According to PBEsol, PdAu₅InSb (Amm2, No. 38) has an E_f of -0.1 eV/atom.

According to HSE06, NbMoW₂ (Imm2, No. 44) has an E_f of -0.1 eV/atom.

At the PBEsol level, L12 VIr₃ shows an E_f of -0.5 eV/atom.

At the HSE06 level, RbSbS2 (P-1) shows an E_f of -0.8 eV/atom.

According to SevenNet-l3i5 (machine-learned potential), TaPd₃ (P6₃/mmc, No. 194) has an E_f of -0.4 eV/atom. Experiment gives TaPd3 (I4/mmm) a formation enthalpy of -144.4 kJ/mol, or -0.3742 eV/atom (direct synthesis calorimetry at 1473 K).

At the TM level, ordered Hf₀.₅Ti₁.₅CN (R3m, No. 160) (remark: doubtful: it includes the strain energy of another functional's geometry) shows an E_f of -1.4 eV/atom.

At the LDA level, Ca₃Ga₂P₄ (C2/c, No. 15) (remark: doubtful: it includes the strain energy of another functional's geometry) shows an E_f of -0.9 eV/atom.

At the r2SCAN level, Mn₄Pd₈MgInBi₂ (C2/m, No. 12) shows an E_f of -0.4 eV/atom.

At the HSE06 level, FeAlGe (P4/nmm, No. 129) (remark: doubtful: it includes the strain energy of another functional's geometry) shows an E_f of 0.1 eV/atom.

At the N12 level, Ca₂Mn₂CuNiAs₄ (I2₁2₁2₁, No. 24) (remark: doubtful: it includes the strain energy of another functional's geometry) shows an E_f of -0.4 eV/atom.

At the PET-MAD-S 1.6+D3(BJ) (machine-learned potential) level, Se₂PtS₆ (C2/m, No. 12) shows an E_f of 0.0 eV/atom.

According to MACE-MPA-0 (machine-learned potential), Ba4ZrTa3O12 (R-3m) has an E_f of -3.0 eV/atom.